When SnBi12O20 in #197 is calculated with G0W0 with spin-orbit coupling, the computed energy gap is 3.45 eV. As measured, SnBi12O20 (I23) has a band gap of 2.86 eV (powder, 295 K, diffuse reflectance). We ran HSE06 on PtBa2I2 in #166 and found that its computed energy gap is 2.54 eV. When TiRbO3 in #12 is calculated with r²SCAN, the computed energy gap is 3.42 eV. We ran r2SCANh on Al7GaLa7PbO24 in #1 and found that its computed energy gap is 1.50 eV.